| Formula | Symmetry | Case | Functional | Remark | Result | measured |
|---|---|---|---|---|---|---|
| rhombohedral Br1 K1 O3 | R3m | under +1.5% shear between [0001] and [11-20] | PBEsol | - | static dielectric constant 6.9 | unstrained Br1 K1 O3 (R3m): static permittivity = 7.3 (295 K, dielectric measurement at 2 MHz) |
| Ba2HfZrO6 | P4/mmm | +4.5% uniaxial strain along [100] | HSE06@PBE | - | calculated direct band gap 4.927 eV | - |
| tetragonal Ba1 Mn1 Pb2 | I4/mmm | - | PBE | not the ground state | volume per atom 33.4 Å³ per atom | - |
| Al7P6As | Cm | - | GFN1-xTB (tight binding) | - | lowest zone-center optical phonon frequency (negative if imaginary) 72.85 1/cm | - |
| Nb2CN | Fd-3m | - | r²SCAN | - | enthalpy of formation -0.98 eV atom⁻¹ | - |
| tetragonal ordered Ge0.5Si2.5N4 | I-4 | - | GFN1-xTB (tight binding) | - | volume per atom 10.6 Å³ per atom | - |
| tetragonal ordered Ga0.5Al0.5Sb | P-4m2 | - | PET-OMAD-S (machine-learned potential) | without LO-TO splitting | highest-frequency Γ mode without LO–TO splitting 323 1/cm | - |
| ZrTiSe4 | P2/m | +1.2% biaxial strain in the (100) plane | r²SCAN+D3(BJ) | doubtful: the gap is so narrow that the bands may be crossed or inverted | calculated electronic band gap 0.10 eV | - |